Formula & Space group & System & Theory & Remark & Result & measured \\
\hline
CuLi$_{4}$AsF$_{3}$ & P6/mmm, no. 191 & - & DFT-PBEsol & - & volume 12.6 Å³ per atom & - \\
CdSiO3 & R32 & - & SevenNet-l3i5 (machine-learned potential) & - & energy of formation -1.78 eV per atom & CdSiO3 (monoclinic, P21/c): formation enthalpy -1189 kJ/mol (298 K) \\
Ga$_{3}$InSe$_{2}$S$_{2}$ & P3m1, no. 156 & - & HSEsol & - & calculated smallest direct gap 1.721 eV & - \\
ZrTa2W3C6 & Cm & +0.8% uniaxial strain along [010] & DFT-PBE & - & longest distance from C to its first shell of neighbours 2.353 Å; mean transverse strain -0.243 % & - \\
HfSn$_{2}$SiO$_{8}$ & Cmm2, no. 35 & - & SevenNet-0 (machine-learned potential) & - & shear modulus (Hill average) 102.2 GPa; Young's modulus (Hill average) 262.4 GPa & - \\
Zn$_{4}$GeSiO$_{8}$ & I$\bar{4}$, no. 82 & - & DFT-PBE & - & calculated smallest direct gap 2.487 eV & - \\
manganese cobalt oxide MnCo$_{7}$O$_{12}$ & P$\bar{1}$, no. 2 & - & DFT-r2SCAN & - & largest spin moment on one atom 4.470 μB & - \\
potassium copper arsenide KCu$_{4}$As$_{2}$ & R$\bar{3}$m, no. 166 & (0001) plane strained biaxially by +3%, remaining dimensions unchanged & DFT-PBE & - & density of states within about 0.2 eV of the Fermi level 0.326 states/eV per atom; energy relative to the unstrained cell 17.36 meV/atom; mean in-plane stress, positive in tension 4.784 GPa & - \\
potassium lanthanum zirconium oxide KLaZr$_{2}$O$_{6}$ & Pmm2, no. 25 & - & DFT (LDA) & doubtful & mean electron mass 0.64 electron masses & - \\
KBiHf2O6 & I-42m & - & LAK & - & hole mass (harmonic mean over directions) 1.612 m_e & - \\
lanthanum rhodium germanide LaRhGe$_{3}$ & I4mm, no. 107 & (110) in-plane biaxial strain of -3% & DFT-PBEsol & - & calculated band gap 0.00 eV & unstrained LaRhGe3 (I4mm): band gap 0 eV (a metal, no gap) \\
Ru-Mo compound Ru$_{11}$Mo & Pmm2, no. 25 & +3% [100] uniaxial strain & GFN1-xTB (tight binding) & - & energy relative to the unstrained cell 11.30 meV/atom; uniaxial stress, positive in tension 7.749 GPa & - \\
Ni3ZnN & Pm-3m & - & BLYP & - & lowest optical phonon at the zone centre (negative if imaginary) 125.6 cm⁻¹ & - \\
Mn2NH & R-3m & - & DFT-PBE & - & density of states within about 0.2 eV of the Fermi level 0.473 states/eV per atom; mean Fermi velocity 3.004 10⁵ m/s; spin polarisation near the Fermi level -16.93 %; largest spin moment on one atom 1.882 μB & - \\
aluminum indium nitride AlInN$_{2}$ & Cm, no. 8 & (001) plane strained biaxially by +1.5%, remaining dimensions unchanged & DFT-r2SCAN & - & hole mass (harmonic mean over directions) 0.432 m_e & - \\
TaVWN3 & Amm2 & +2.4% uniaxial strain along [001] & DFT-r2SCAN & - & longest distance from Ta to its first shell of neighbours 2.194 Å; mean transverse strain -0.461 % & - \\
tungsten molybdenum selenide W$_{3}$MoSe$_{8}$ & Pmm2, no. 25 & - & GLLB-SC & doubtful & mean electron mass 0.71 electron masses & - \\
TiMoH & Amm2 & -2.4% biaxial strain in the (001) plane & DFT (LDA) & - & density of states within about 0.2 eV of the Fermi level 0.647 states/eV per atom; mean Fermi velocity 4.344 10⁵ m/s & - \\
Ruddlesden–Popper Sr3Ti2O7 & I4/mmm & -1.6% uniaxial strain along [110] & rigid-ion Morse (force field) & - & energy relative to the unstrained cell 2.304 meV/atom; uniaxial stress, positive in tension -3.564 GPa & - \\
GeSi$_{2}$ & P$\bar{3}$m1, no. 164 & (0001) in-plane biaxial strain of +1.2% & Tersoff (force field) & without LO-TO splitting & top optical phonon 513 cm⁻¹ & - \\
cubic bismuth pyrostannate & - & - & DFT-PBE & - & hole mass (harmonic mean over directions) 3.522 m_e & - \\
W$_{3}$GeSi$_{5}$ & Imm2, no. 44 & [100]–[001] shear strain: +0.75% & DFT-PBE & - & mean distance to the nearest neighbour 2.604 Å; shortest distance from Ge to its first shell of neighbours 2.652 Å; longest distance from Ge to its first shell of neighbours 2.698 Å & - \\
iridium nickel ruthenium silicide IrNiRuSi$_{6}$ & Imm2, no. 44 & - & DFT-PBEsol & - & density 6.703 g/cm³; mean distance to the nearest neighbour 2.364 Å; lattice constant a 3.878 Å; lattice constant b 5.669 Å; lattice constant c 11.73 Å; mean distance from the Ir site to its 8 nearest neighbours 2.457 Å & - \\
perovskite-type rubidium niobate & Amm2, no. 38 & (001) in-plane biaxial strain of -1% & DFT-PBEsol & - & lattice constant a 3.945 Å; lattice constant b 5.736 Å; lattice constant c 5.857 Å; density 5.673 g/cm³; mean distance to the nearest neighbour 2.078 Å; shortest distance from Nb to its first shell of neighbours 1.868 Å & RbNbO3 (orthorhombic perovskite, Amm2): a = 3.994, b = 5.822, c = 5.865 Å (single crystal, 293 K, single-crystal XRD, on the paper's own axes) \\